TaAsO5 [C2/c] was studied in PBEsol0, where its computed Eg equals 5.96 eV.

The (100) facet of YNi2B2C [I4/mmm] (7.1 Å thick film) was studied in RPBE, where its computed Eg equals 0.00 eV. As measured, bulk YNi2B2C (I4/mmm) has a band gap of 0 eV (a metal, no gap).

Within LDA (VWN), a nanosheet of HfZrSe2Te2 [P2/m] (2-layer) is found to have a computed Eg of 0.00 eV.

Within HSE06, the (11-20) surface of InGaPAs [R3m] (8.1 Å film) is found to have a computed Eg of 1.83 eV.

The (10-10) surface of wurtzite AlSb [P63mc] (15.1 Å film) was studied in SCAN, where its computed Eg equals 1.16 eV. In experiments on bulk AlSb (F-43m), the band gap is 1.6 eV.

The (110) facet of B33 ZrNi (9.4 Å thick film) was studied in PW91, where its computed Eg equals 0.00 eV. In the lab, bulk ZrNi (CrB type, Cmcm) shows a band gap of 0 eV (a metal, no gap).

Within PBE, Ta4C5 [I4/m] is found to have a computed Eg of 0.00 eV.

Within HSE06@PBE, the (110) facet of LiAgF2 [I-42d] (9.2 Å thick film) is found to have a computed Eg of 3.58 eV.